First-principles data

Task: estimate the r²SCAN result for a two-dimensional (2D) nanosheet of WSeTe (remark: doubtful).
Answer: ionization potential 4.7 eV

Task: estimate the r²SCAN result for Na2CuF4 (P21/c, #14) (remark: doubtful).
Answer: electron effective mass m* 5.86 m₀

Task: estimate the MACE-MPA-0 (machine-learned potential) result for LiBiF6 (R-3).
Answer: average volume per atom 15 Å3/atom
As measured, LiBiF6 (R-3) has a volume of 13.55 Å³/atom (diffraction).

Task: estimate the GGA-PBE result for In2PSb (P3m1).
Answer: formation energy per atom -0.1 eV per atom

Q: What does r²SCAN give for CoIn2MnO6 (P21/c, #14)?
A: The highest spin moment of any atom is 3.080 Bohr magnetons.

Task: estimate the GFN1-xTB (tight binding) result for In3P2As (P3m1, #156).
Answer: Hill-averaged shear modulus GH 20.57 GPa, Hill-averaged Young's modulus 55.60 GPa, C11 94.10 GPa, C12 48.99 GPa, C13 43.55 GPa and C33 101.4 GPa

Task: estimate the GGA-PBE result for Mg2SnSe3 (Immm, #71).
Answer: mh* (harmonic average over directions) 0.231 m₀

Q: What does SCAN give for B1 MgO?
A: The calculated lowest direct bandgap is 5.690 eV.
Experiment gives it a band gap of 7.8 eV.

Q: What does PET-MAD-S 1.6 (machine-learned potential) give for Ni3In2S2 (R-3m, #166) (-1.5% uniaxial strain along [0001])?
A: The average volume per atom is 16 Å3/atom.

Q: What does GGA-PBE give for GeTi2O6 (C222)?
A: The average volume per atom is 19 Å3/atom.

Task: estimate the GGA-PBE result for MgSiTa2O8 (P2, #3).
Answer: calculated lowest direct bandgap 3.691 eV

Q: What does GGA-PBEsol give for NiAl3 (R-3m, #166) (+1.5% biaxial strain in the (0001) plane, other dimensions held) (remark: doubtful)?
A: The average electron speed at the Fermi level is 6.495 10⁵ m/s.

Q: What does SevenNet-0 (machine-learned potential) give for AuGaSeTe (R3m) (remark: without LO-TO splitting)?
A: The highest-frequency Γ mode without LO–TO splitting is 229 1/cm.

Q: What does PET-MAD-S 1.6 (machine-learned potential) give for TiTaRu2 (P4/mmm, #123) (-1% biaxial strain in the (001) plane)?
A: The average volume per atom is 15 Å3/atom.

Q: What does PBE+D3(BJ) give for CdI2-type HfSe2 (+1% biaxial strain in the (0001) plane)?
A: The strain along the (0001) plane normal is -0.400 %.

Q: What does GGA-PBEsol give for cubic SrTiO3 (Pm-3m) (at 20 GPa) (remark: doubtful)?
A: The mh* (harmonic average over directions) is 1.041 m₀.

Task: estimate the LDA result for MoVSe4 (P-6m2, #187).
Answer: highest spin moment of any atom 0.614 Bohr magnetons

Q: What does SevenNet-l3i5 (machine-learned potential) give for B2 LiF (at 6 GPa)?
A: The enthalpy referenced to the rock salt (B1) polymorph is 265.8 meV atom⁻¹.

Task: estimate the GLLB-SC result for Si2GeO6 (C222, #21) (at 5 GPa).
Answer: electron effective mass m* 0.60 m₀

Q: What does HSE06@PBE give for WMo3Se3Te5 (P3m1)?
A: The calculated bandgap is 1.0 eV.

Q: What does PET-OMAD-S (machine-learned potential) give for Ni8GeSi3 (Pm) (-2.4% uniaxial strain along [001])?
A: The elastic strain energy is 4.773 meV atom⁻¹ and the uniaxial stress σ (positive in tension) is -5.942 GPa.

Task: estimate the LDA result for HfZrO4 (P21, #4).
Answer: calculated lowest direct bandgap 3.679 eV

Task: estimate the LDA result for zinc-blende CuCl (F-43m) (started as zinc blende) (remark: doubtful: it includes the strain energy of another functional's geometry).
Answer: ΔE relative to the WZ phase -0.33 meV atom⁻¹

Q: What does GGA-PBEsol give for ScNi5 (P6/mmm, #191)?
A: The magnetic moment per atom is 0.3 μB per atom.